formula & symmetry & case & method & result & observed \\
\hline
4H-SiC & - & under biaxial strain of +2.4% in the (0001) plane & DFT (PBE) & lowest q = 0 optical phonon frequency ν_opt (minus sign if imaginary) 190.4 cm^-1; mean high-frequency relative permittivity 7.253 & unstrained SiC (4-layer polytype, P63mc): electronic permittivity = 6.78 (along c, fit to measured refractive indices) \\
SrB6 & Pm-3m & - & DFT (PBEsol) & lowest q = 0 optical phonon frequency ν_opt (minus sign if imaginary) 160.2 cm^-1 & - \\